- PbSnBa$_{2}$O$_{6}$ in Fm$\bar{3}$m, (001) biaxial strain, ε = +2%: PET-MAD-S 1.6+D3(BJ) (machine-learned potential) (remark: without LO-TO splitting) highest zone-center phonon frequency 704 cm-1
- Sb$_{4}$S$_{4}$BrI$_{3}$ in Pm, uniaxial [001] strain of +1%: PBE+D3 calculated band gap 1.43 eV
- Ta3Nb3Si2 in R32: MACE-MPA-0 (machine-learned potential) volume 16.5 Å³/atom
- In$_{2}$TeSe, two-dimensional crystal, +2% in-plane uniaxial strain perpendicular to the shortest lattice vector: LDA (VWN) calculated band gap 0.96 eV
- Ti$_{2}$Zr$_{3}$HfN$_{6}$ in Amm2, (001) biaxial strain, ε = -1.5%: GGA-PBE density of states within about 0.4 eV of the Fermi level 0.361 states/eV per atom, energy relative to the unstrained cell 10.38 meV/atom, mean in-plane stress, positive in tension -9.794 GPa
- Zn$_{2}$Cd$_{2}$S$_{3}$Se in P3m1: GGA-PBEsol bulk modulus 65 GPa
- ReMo$_{2}$TiTe$_{8}$ in P$\bar{6}$m2, pressurized to 3 GPa: rev-vdW-DF2 change in volume -6.746 %
- NbSnS2Se2 in P2/m, -2.4% biaxial strain in the (100) plane, other dimensions held: PBE+D3(BJ) density of states within about 0.2 eV of the Fermi level 0.438 states/eV per atom, mean in-plane stress, positive in tension -3.820 GPa
- β-quartz silicon dioxide, uniaxial [0001] strain of -0.5%: r2SCAN meta-GGA volume 13.7 Å³/atom; vs measured: unstrained SiO2 (P6222): volume 13.23 Å³/atom (diffraction)
- ZnMg$_{2}$O$_{3}$ in P3m1, P3m1 ordered phase, 17% dissimilar pairs: r2SCAN meta-GGA volume 11.8 Å³/atom
- tungsten mononitride in P6$_{3}$mc: PET-MAD-S 1.6 (machine-learned potential) volume 11.8 Å³/atom; vs measured: WN (P-6m2): volume 10.23 Å³/atom (diffraction)
- AlAu$_{2}$In$_{3}$Sb$_{6}$ in C222: HSEsol calculated band gap 0.00 eV
- SnZr$_{3}$Ba$_{4}$O$_{12}$ in P4/mmm, (001) biaxial strain, ε = -2%: PBE0@PBE calculated smallest direct gap 5.605 eV
- Mo$_{2}$STe$_{3}$ in P3m1: GGA-PBE (remark: doubtful: it includes the strain energy of another functional's geometry) formation energy -0.33 eV/atom
- ZnLiF$_{3}$ in Cmcm, pressurized to 4 GPa: GGA-PBE volume 10.1 Å³/atom
- Mo$_{3}$ZrTe$_{8}$ in Pm: vdW-DF-cx density of states within about 0.4 eV of the Fermi level 0.531 states/eV per atom
- Ti$_{2}$ZrHfO$_{8}$ in P422: GGA-PBEsol lattice constant a 5.048 Å, lattice constant c 4.861 Å, density 6.615 g/cm³, mean distance to the nearest neighbour 1.917 Å
- SnSSe, two-dimensional crystal, uniaxial strain ε$_{xx}$ = -2.4%, x ∥ shortest lattice vector: GGA-PBEsol mean electron effective mass 0.33 m_e
- HfBa$_{2}$O$_{4}$ in I4/mmm, uniaxial [001] strain of -1%: GGA-PBEsol mean transverse strain 0.235 %
- Ti$_{2}$HfSiO$_{8}$ in Pmmm, pressurized to 7.5 GPa: LAK volume 10.3 Å³/atom
- rock-salt scandium monosulfide in Fm$\bar{3}$m: DFT-LDA volume 16.5 Å³/atom; vs measured: volume 17.23 Å³/atom (diffraction)
- Ge8S3Se5 in C2/m: r2SCAN meta-GGA lattice constant a 13.55 Å, lattice constant b 7.816 Å, lattice constant c 6.782 Å, density 5.257 g/cm³, mean distance to the nearest neighbour 2.743 Å, β of the conventional cell 109.4 °
- Ga4TeSeS2, sheet: HSE06@PBE calculated smallest direct gap 2.296 eV
- CrCuTe$_{2}$ in P$\bar{4}$m2, uniaxially strained by +2% along [100], zero transverse strain: DFT-LDA density of states within about 0.2 eV of the Fermi level 0.494 states/eV per atom, spin polarisation near the Fermi level 99.54 %, largest spin moment on one atom 3.562 μB